Simulation summary

crystal, space group, system, lab value, functional, remark, result
SmNiIn, "P-62m, #189", -, -, r2SCAN, -, u_rms of Sm along c at 298 K 0.091 angstrom; square root of the mean-square displacement (MSD) of Sm along an axis normal to c at 298 K 0.094 angstrom; u_rms of Ni along c at 298 K 0.103 angstrom; square root of the mean-square displacement (MSD) of Ni along an axis normal to c at 298 K 0.103 angstrom; u_rms of In along c at 298 K 0.098 angstrom; square root of the mean-square displacement (MSD) of In along an axis normal to c at 298 K 0.089 angstrom
Cs2TiGe3O9, P63/m, at 600 K, -, r2SCAN, -, lattice thermal conductivity (k_L) 1.3 W m⁻¹ K⁻¹; isotope-pure lattice thermal conductivity (LTC) 1.3 W m⁻¹ K⁻¹; lattice thermal conductivity κ_L for 100 nm grains 1.2 W m⁻¹ K⁻¹; thermal diffusivity α (lattice only) 0.54 mm²/s; C_V/V 2.42 MJ/(m³ K); heat-capacity-weighted anharmonic phonon linewidth as a percentage of frequency 7.1
LaGa3(BO3)4, "R32, #155", -, -, HSE06, -, electronic dielectric constant 3.27; index of refraction (n) 1.81; birefringence Δn 0.083; R (below E_g) 0.083; electronic polarizability 20.4 Å³ per formula unit
CuInSeS, "I212121, #24", -, -, r2SCAN+SOC, "The undoped crystal's own electrons and holes change the coefficient by 10 μV/K or more up to 10¹⁸ per cm³ at 300 K, up to 10¹⁹ at 600 K and up to 10²⁰ at 900 K, and the second set's often at heavier doping and lower temperature too. Those values, of which some even have their sign reversed, hang on the gap, and on giving electrons and holes the same relaxation time. r2SCAN usually makes a gap too narrow. HSE06 gives these bands a gap of 0.97 eV", intrinsic carrier concentration at 300 K 7.8e+16 cm^-3; intrinsic carrier concentration at 600 K 1.8e+18 cm^-3; intrinsic carrier concentration at 900 K 7.5e+18 cm^-3
aragonite (CaCO3), -, -, "highest zone-centre phonon 1575 cm⁻¹ (298 K, Raman spectroscopy)", r2SCAN, without LO-TO splitting, highest-frequency Γ mode without LO–TO splitting 1590 cm-1
defect stannite ZnIn2Se4, "I-42m, #121", -, -, r2SCAN+rVV10 and r2SCAN, signs depend on the cell's orientation, piezoelectric strain coefficient d14 -8.0 pC/N; piezoelectric strain coefficient d36 -7.3 pC/N
ordered HfSe1.5S0.5, "Pmn21, #31", T/K = 300, -, r2SCAN+rVV10, -, "median speed of heat-carrying phonons along the lowest-κ direction 1.2 km s⁻¹; median τ_ph (heat carriers, lowest-κ direction) 72 ps"
Ba3CaSn2O6, "P-3m1, #164", n-type conduction, -, HSE06+SOC, -, thermopower at 600 K for a doping level of 1e+18 cm⁻³ -624 μV K⁻¹; thermopower at 600 K for a doping level of 1e+19 cm⁻³ -427 μV K⁻¹; thermopower at 600 K for a doping level of 1e+20 cm⁻³ -244 μV K⁻¹; thermopower at 600 K for a doping level of 1e+21 cm⁻³ -117 μV K⁻¹